DFT results

| Crystal | Symmetry | Theory | Volume [Å³ per atom] | measured |
|---|---|---|---|---|
| Al12Sb3PAs8 | Cm, No. 8 | PET-OMAD-S (machine-learned potential) | 24.1 | - |
| argutite (GeO2) | - | revTPSS | 9.4 | volume = 9.23 Å³/atom (diffraction) |
| antiperovskite Ca3PbO | - | AM05 | 22.4 | volume = 22.77 Å³/atom (diffraction) |
| Pt4IrAl3 intermetallic | P3m1, No. 156 | PBEsol | 14.6 | - |